First-principles data

[PET-MAD-S 1.6 (machine-learned potential)] Ag-Zr-Zn-Sn compound AgZrZnSn in Pmmm, No. 47: volume per atom = 19 Å³ per atom
[B1WC] lead titanium tin oxide PbTi2SnO6 in R3m, No. 160: volume per atom = 12 Å³ per atom
[LDA] ordered PbS0.75Te0.25 in C2/m, No. 12: volume per atom = 27 Å³ per atom
[HSE06] tantalum vanadium carbide TaV3C4 in Pm-3m, No. 221: volume per atom = 9 Å³ per atom
[r2SCAN] stannite Cu2HgSnSe4 in I-42m: volume per atom = 25 Å³ per atom; vs experimental value: volume = 24.25 Å³/atom (diffraction)
[PBEsol] Pt5AgP in P4/mmm: volume per atom = 15 Å³ per atom
[PET-OMat-S (machine-learned potential)] Nb-Ru compound Nb5Ru in P4/mmm, No. 123, +1.6% [100] uniaxial strain: volume per atom = 18 Å³ per atom
[PBEsol] Y2RuNi in P4/mmm: volume per atom = 19 Å³ per atom
[PBEsol] ordered Sn0.125Si0.875C in R3m, No. 160: volume per atom = 11 Å³ per atom
[HISS] Ta-Pd compound TaPd in P4/nmm, No. 129, (001) in-plane biaxial strain of +1.5%: volume per atom = 16 Å³ per atom
[PET-OMat-S (machine-learned potential)] Ta-Mo-Co compound Ta3MoCo2 in Fmm2, No. 42: volume per atom = 15 Å³ per atom
[HISS] La3Sb2S in P-3m1, No. 164: volume per atom = 32 Å³ per atom